Computed values

fcc HPd by AM05 → a 4.065 Å; vs observed: a = 4.02 Å (diffraction)